First-principles data

We ran PBE on Fe$_2$PtNi (space group #10) (under biaxial strain of +0.75% in the (001) plane) and found that its a-axis lattice constant is 4.500 angstrom, its lattice parameter b is 2.683 angstrom, its unit cell dimension c is 4.510 angstrom, its theoretical density is 11.76 g/cm^3, its average distance from each atom to its closest neighbor is 2.619 angstrom and its min. Fe–1NN distance is 2.619 angstrom. We ran LAK on rocksalt TaC and found that its elastic tensor component C$_{44}$ is 189.1 GPa, its Hill-averaged Poisson ratio is 0.220, its polycrystalline longitudinal sound velocity is 6.700 km/s, its aggregate shear-wave velocity V$_S$ is 4.015 km/s and its Debye characteristic temperature from elastic data is 588.6 K. Experiment gives it a C44 of 190 GPa (B1, single crystal, neutron data), a Poisson's ratio of 0.24 (298 K) and a Debye temperature of 572 K (NaCl type, from elastic constants). When Ti$_3$CN$_2$ (space group #12) (under biaxial strain of -3% in the (001) plane) is calculated with r²SCAN, the DOS near E$_F$ (about ±0.4 eV) is 0.319 states/eV per atom. We ran optB88-vdW on WMoTe$_4$ (space group #187) (under biaxial strain of +1% in the (0001) plane) and found that its m$_h$* (harmonic average over directions) is 1.219 m_0, its elastic strain energy is 2.435 meV per atom and its half-trace of the in-plane stress tensor (compression negative) is 1.405 GPa. We ran WC on NbN (space group #225) (pressurized to 9 GPa) and found that its N(E$_F$) is 0.449 states/eV per atom and its Fermi velocity averaged over the Fermi surface is 8.808 10⁵ m/s. We ran PET-OMat-S (machine-learned potential) on LiNiVO4 (space group Cmcm) and found that its volume is 11 Å³/atom. When HfZrSnSe$_6$ (space group #156) is calculated with LDA (remark: doubtful: it includes the strain energy of another functional's geometry), the formation energy from the elements is -1.0 eV atom⁻¹. When a sheet of C (+1.5% biaxial strain in its plane) is calculated with LDA (remark: doubtful), the vacuum work function is 4.6 eV. We ran PET-OMat-S (machine-learned potential) on FeB-type TiSi and found that its volume is 15 Å³/atom. We ran r²SCAN on WMo3N4 (space group C2/m) (-2.4% biaxial strain in the (100) plane) and found that its volume is 10 Å³/atom. We ran PBE on Co$_3$NiSi$_8$ (space group #139) (under biaxial strain of +2.25% in the (001) plane) and found that its volume is 13 Å³/atom. We ran PBE on Pb4SSeTe2 (space group #25) (remark: doubtful) and found that its electron effective mass is 0.16 m_0. When Zr2SbSi3 (space group C2/m) is calculated with PBE, the formation energy from the elements is -0.5 eV atom⁻¹. When Li$_2$PtF$_6$ (space group #136) is calculated with mBJ (remark: doubtful), the electron effective mass is 2.82 m_0. We ran GFN1-xTB (tight binding) on GeSi$_7$C$_8$ (space group #156) and found that its min. optical phonon freq. at Γ (imag. as negative) is 83.06 cm^-1. We ran PBEsol on RuGe (space group #216) and found that its theoretical density is 7.259 g/cm^3, its average distance from each atom to its closest neighbor is 2.346 angstrom, its a-axis lattice constant is 5.417 angstrom and its d$_{min}$(Ru–any atom) is 2.346 angstrom. When Sr$_2$MgWO$_6$ (space group #87) (under biaxial strain of -3.6% in the (001) plane) is calculated with GLLB-SC (remark: doubtful), the electron effective mass is 1.89 m_0. When TlGaO$_2$ (space group #99) is calculated with LDA, the electron effective mass is 0.25 m_0. We ran LDA on ZnS (space group #186) (under biaxial strain of +1.6% in the (0001) plane) and found that its theoretical E$_g$^dir is 1.693 eV. When unstrained ZnS (zincblende, F-43m) is measured, the band gap is 3.54 eV (300 K, direct). When InGaSb$_2$ (space group #156) (under biaxial strain of +2% in the (0001) plane) is calculated with PBEsol, the a-axis lattice constant is 4.533 angstrom, the unit cell dimension c is 7.256 angstrom, the theoretical density is 5.506 g/cm^3, the average distance from each atom to its closest neighbor is 2.714 angstrom, the min. In–1NN distance is 2.796 angstrom and the longest In bond length in the first coordination shell is 2.821 angstrom. When In2GaBSb4 (space group Pm) is calculated with PBEsol, the formation energy from the elements is 0.1 eV atom⁻¹. When Cs2ZrI6 (space group Fm-3m) is calculated with r²SCAN, the bulk modulus B$_0$ is 10 GPa. When α-AlH$_3$ (uniaxial strain ε = +1% along [0001]) is calculated with PBE, the elastic strain energy is 0.231 meV per atom and the uniaxial stress (+ tensile, − compressive) is 1.048 GPa. We ran LDA on a 2D sheet of HfSSe (remark: doubtful) and found that its theoretical E$_g$^dir is 0.714 eV. We ran PBE on GeSiO4 (space group C2) and found that its volume is 16 Å³/atom. When a sheet of InSe (+4.8% biaxial strain in its plane) is calculated with vdW-DF-C09, the electron effective mass is 0.17 m_0. When LiAsO$_2$ (space group #166) is calculated with PBE, the formation energy from the elements is -1.2 eV atom⁻¹. When otavite (CdCO$_3$) (space group #167) (under biaxial strain of -0.75% in the (10$\bar{1}$0) plane) is calculated with PBE (remark: doubtful), the m$_h$* (harmonic average over directions) is 1.754 m_0. We ran PBE on SmCr$_4$Al$_8$ (space group #139) and found that its a-axis lattice constant is 8.978 angstrom and its unit cell dimension c is 5.059 angstrom. We ran MEAM (force field) on hcp Y (uniaxial strain ε = -0.75% along [11$\bar{2}$0]) and found that its volume is 33 Å³/atom. In experiments on unstrained Y (P63/mmc), the volume is 33.79 Å³/atom (diffraction). When MgZn$_3$O$_4$ (space group #38) (under biaxial strain of -3.6% in the (010) plane, other dimensions fixed) is calculated with PBEsol, the average distance from each atom to its closest neighbor is 1.894 angstrom, the min. Mg–1NN distance is 1.881 angstrom and the longest Mg bond length in the first coordination shell is 1.943 angstrom. When InAlNSb (space group #156) (uniaxial strain ε = -2% along [0001]) is calculated with PBE, the theoretical bandgap energy is 0.0 eV.